| compound | space group | system | theory | remark | result | expt. |
|---|---|---|---|---|---|---|
| rock-salt CaO | - | - | DFT-r2SCAN | - | share of the positive part of the expansion at 300 K that modes with a negative Grüneisen parameter cancel, by r2SCAN 0.00 %; mean linear thermal expansion at 300 K in the full quasi-harmonic approximation by r2SCAN 12.2 10⁻⁶/K | linear thermal expansion coefficient = 12.9 10⁻⁶/K (NaCl type) |
| NdPt3B | P4mm | - | DFT-r2SCAN | - | volume 16.4 Å³ per atom | volume = 16.06 Å³/atom (diffraction) |
| (100) cubic Cu2Zr3O surface | No. 213 | - | r²SCAN+rVV10 | - | surface energy 1.91 J/m² | - |
| Y2ScN3 | P-3m1 | - | TASK | - | calculated excess of the least direct gap over the band gap in TASK 0.59 eV | - |
| ReAlGe | I4mm | - | Boltzmann equation in r²SCAN+rVV10 | - | share of the lattice thermal conductivity that is tunnelling between modes at 300 K by the Boltzmann equation in r2SCAN 0.22 %; ratio of the best direction's lattice thermal conductivity to the worst's at 300 K by the Boltzmann equation in r2SCAN 1.18; lattice thermal conductivity in its worst direction at 300 K by the Boltzmann equation in r2SCAN 19.57 W/(m K); mean width of the phonons, as a share of their frequency, at 300 K by the Boltzmann equation in r2SCAN 0.56 %; mean lattice thermal conductivity at 300 K by the Boltzmann equation in r2SCAN 21.88 W/(m K); mean lattice thermal conductivity in r2SCAN with dispersion forces at 300 K in grains of 20 nm 6.466 W/(m K) | - |
| Na2CdSnS4 | I-4 | - | r²SCAN+rVV10 | - | density 3.25 g/cm³; energy above competing phases 49 meV/atom; cohesive energy 3.36 eV/atom | - |
| Mn4RuAl5 | Pmmm | (013) surface | DFT-r2SCAN | - | work function 4.25 eV | - |
| orthorhombic N2O | No. 62 | - | r²SCAN, with a whole hole | - | cross-section at the first peak of the N K edge with a whole hole 4.557 Mb; first peak of the N K edge with a whole hole 401.05 eV; first inflection of the N K edge with a whole hole 400.7 eV; tallest peak of the N K edge with a whole hole 404.3 eV | - |
| Sc3Cu4Ge4 | Immm | - | isotropic Eliashberg theory in r²SCAN | - | superconducting temperature by isotropic Eliashberg theory 0.0 K | - |
| Mg2ZrCu | I4/mmm | - | DFT-r2SCAN | - | shear modulus 40 GPa; Young's modulus 101 GPa | - |
| trigonal AlTiHf | No. 164 | - | DFT-r2SCAN | - | density 7.62 g/cm³; energy above competing phases 71 meV/atom; cohesive energy 5.17 eV/atom; states at Fermi level 0.55 per eV per atom | - |
| trigonal Ti2HfC3 | No. 164 | - | DFT-r2SCAN | - | shear modulus 189 GPa; Young's modulus 453 GPa | - |
| orthorhombic Ba4P2O | No. 64 | - | r²SCAN+rVV10 | - | formation energy -1.72 eV per atom | - |
| monoclinic W5Li7O16 | No. 8 | - | r²SCAN+U+rVV10 | the magnetic order is undecided | magnetic moment 0.04 μB per atom | - |
| Mg3TeSe2 | C2/c | (131) surface | DFT-r2SCAN | - | ionization energy 5.40 eV | - |
| BaGa2O4 | P63 | (11-20) surface | DFT-r2SCAN | - | surface energy 1.16 J/m² | - |